Simulation summary

When unstrained SrSb2O6 (P-31m) is measured, the volume is 14.35 Å³/atom (294 K, diffraction). Within PBE+D3(BJ), PbSb2O6-type SrSb2O6 (P-31m) (-3% uniaxial strain along [0001]) is found to have a V/N of 15 Å³/atom. Within DFT (LDA), 1T-NbSe2 ((0001) plane strained biaxially by -2%) is found to have a D(E) averaged from about 0.2 eV below to about 0.2 eV above E_F of 0.524 states/eV per atom and a mean Fermi speed of 5.475 10⁵ m/s.